Computed values

compound; symmetry; case; theory; remark; result; measured
GeO4Sn; Cmmm, orthorhombic; neutral Ge-site vacancy, 24-atom supercell; hybrid DFT (HSE06); -; "calculated widest DOS gap near the Fermi level E_F 0.809 eV; calculated highest occupied to lowest unoccupied eigenvalue gap 0.000 eV; total spin magnetic moment of the cell 4 Bohr magnetons; highest spin magnetic moment among all atomic sites 0.588 Bohr magnetons"; -
CNa2SSr2; P-6, hexagonal; neutral C interstitial, 36-atom supercell; DFT-PBE; doubtful; calculated widest DOS gap near the Fermi level E_F 0.361 eV; -
MgO2Zn; P-4m2, tetragonal; -; r²SCANh; -; "calculated widest DOS gap near the Fermi level E_F 3.509 eV; calculated highest occupied to lowest unoccupied eigenvalue gap 3.509 eV"; Mg0.5Zn0.5O (alloy): band gap 4.5 eV (film)
AlGaIn2O6; P-6m2, hexagonal; -; DFT (LDA); -; "calculated widest DOS gap near the Fermi level E_F 1.503 eV; calculated highest occupied to lowest unoccupied eigenvalue gap 1.503 eV"; -
GaSe; -; 2D form; PBEsol+D3; -; "calculated widest DOS gap near the Fermi level E_F 1.725 eV; calculated highest occupied to lowest unoccupied eigenvalue gap 1.725 eV"; -
Al2LaO6Y; R32, rhombohedral; -; DFT-PBE; -; "calculated widest DOS gap near the Fermi level E_F 4.580 eV; calculated highest occupied to lowest unoccupied eigenvalue gap 4.580 eV"; -
TiSi5C6; P3m1; Sc substituting for Ti, 1 in 4; hybrid DFT (HSE06); -; "calculated widest DOS gap near the Fermi level E_F 1.260 eV; calculated highest occupied to lowest unoccupied eigenvalue gap 0.319 eV; total spin magnetic moment of the cell 1 Bohr magnetons; highest spin magnetic moment among all atomic sites 0.300 Bohr magnetons"; -
HfO8Sn3; Pmmm, orthorhombic; neutral Sn-site vacancy (site 3 of 3), 24-atom supercell; DFT-PBE; -; "calculated widest DOS gap near the Fermi level E_F 1.470 eV; calculated highest occupied to lowest unoccupied eigenvalue gap 0.000 eV"; -
Ge3O8Si; Immm, orthorhombic; -; DFT-PBE; -; "calculated widest DOS gap near the Fermi level E_F 1.908 eV; calculated highest occupied to lowest unoccupied eigenvalue gap 1.908 eV"; -
MgCdSn2O6; R3; -; DFT (r2SCAN); -; "calculated widest DOS gap near the Fermi level E_F 2.468 eV; calculated highest occupied to lowest unoccupied eigenvalue gap 2.468 eV"; -
MoSTe; -; 2D form; hybrid DFT (HSE06); -; "calculated widest DOS gap near the Fermi level E_F 1.713 eV; calculated highest occupied to lowest unoccupied eigenvalue gap 1.713 eV"; -
Al4AsSb3; I-42m, tetragonal; neutral Sb antisite on the As site, 32-atom supercell; DFT-PBEsol; -; "calculated widest DOS gap near the Fermi level E_F 0.961 eV; calculated highest occupied to lowest unoccupied eigenvalue gap 0.961 eV"; -
LaYO3; P-3m1; F substituting for O (next to 4 Y), 16.7% F; B3LYP; doubtful: the moment doesn't fit the electron count, so bands are partly filled on this k-mesh; "calculated widest DOS gap near the Fermi level E_F 4.280 eV; calculated highest occupied to lowest unoccupied eigenvalue gap 0.000 eV; total spin magnetic moment of the cell 0.625 Bohr magnetons; highest spin magnetic moment among all atomic sites 0.188 Bohr magnetons"; -
ScCu2InO4; P-3m1; N substituting for O (site 2 of 2), 25% N; DFT (LDA); doubtful: the moment doesn't fit the electron count, so bands are partly filled on this k-mesh; "calculated widest DOS gap near the Fermi level E_F 1.146 eV; calculated highest occupied to lowest unoccupied eigenvalue gap 0.000 eV"; -
GeO8Sn3; P2, monoclinic; In-for-Sn substitution (site 1 of 3), 1 in every 6 substituted; hybrid DFT (HSE06); -; "calculated widest DOS gap near the Fermi level E_F 2.269 eV; calculated highest occupied to lowest unoccupied eigenvalue gap 0.353 eV; total spin magnetic moment of the cell 1 Bohr magnetons; highest spin magnetic moment among all atomic sites 0.310 Bohr magnetons"; -
delafossite CuO2Sc; R-3m, rhombohedral; neutral H interstitial defect, 28-atom supercell; DFT-PBE; -; "calculated widest DOS gap near the Fermi level E_F 0.953 eV; calculated highest occupied to lowest unoccupied eigenvalue gap 0.102 eV"; undoped CuO2Sc (3-layer polytype, R-3m): optical gap 3.88 eV (powder, UV-vis absorption spectra)
RuS2; Pnnm; Co substituting for Ru, 1 in 8; hybrid DFT (HSE06); -; "calculated widest DOS gap near the Fermi level E_F 1.035 eV; calculated highest occupied to lowest unoccupied eigenvalue gap 1.035 eV; total spin magnetic moment of the cell 1 Bohr magnetons; highest spin magnetic moment among all atomic sites 1.067 Bohr magnetons"; undoped RuS2 (Pa-3): band gap 1.38 eV
layered Li2MnO3; -; Cd-for-Li substitution (site 2 of 3), 1 in every 12 substituted; revPBE; -; "calculated widest DOS gap near the Fermi level E_F 1.950 eV; calculated highest occupied to lowest unoccupied eigenvalue gap 0.000 eV"; undoped Li2MnO3 (C2/m): optical gap 2.03 eV (roughly, at an unstated temperature, from the optical absorption edge)
wurtzite AlN; -; Ge-for-Al substitution, 1 in every 18 substituted; DFT (r2SCAN); -; "calculated widest DOS gap near the Fermi level E_F 3.360 eV; calculated highest occupied to lowest unoccupied eigenvalue gap 0.224 eV"; undoped AlN (2H, P63mc): band gap 6.2 eV (300 K)
O2Si; C2, monoclinic; -; r²SCAN+D4; -; "calculated widest DOS gap near the Fermi level E_F 6.461 eV; calculated highest occupied to lowest unoccupied eigenvalue gap 6.461 eV"; O2Si (phase not stated): band gap 9.0 eV (300 K)
InAl3NAs3; Cm; neutral In-on-As antisite (site 1 of 2), 32-atom cell; hybrid DFT (HSE06); -; "calculated widest DOS gap near the Fermi level E_F 0.550 eV; calculated highest occupied to lowest unoccupied eigenvalue gap 0.550 eV; total spin magnetic moment of the cell 0.006 Bohr magnetons; highest spin magnetic moment among all atomic sites 0.000 Bohr magnetons"; -
wurtzite CdS; -; -; DFT (LDA); -; "calculated widest DOS gap near the Fermi level E_F 0.796 eV; calculated highest occupied to lowest unoccupied eigenvalue gap 0.796 eV"; band gap 2.41 eV (wurtzite, 300 K)
GeS2; Ibam, orthorhombic; In-for-Ge substitution, (001)-oriented, in-plane biaxial strain of -2.4%, 1 of 12 sites doped; DFT (r2SCAN); -; "calculated widest DOS gap near the Fermi level E_F 1.735 eV; calculated highest occupied to lowest unoccupied eigenvalue gap 0.000 eV"; undoped GeS2 (amorphous): optical gap 3.07 eV
CdS3TeZn3; P3m1, trigonal; Se-for-Te substitution, 1 in every 4 substituted; HSE06@PBE; -; "calculated widest DOS gap near the Fermi level E_F 1.274 eV; calculated highest occupied to lowest unoccupied eigenvalue gap 1.274 eV"; -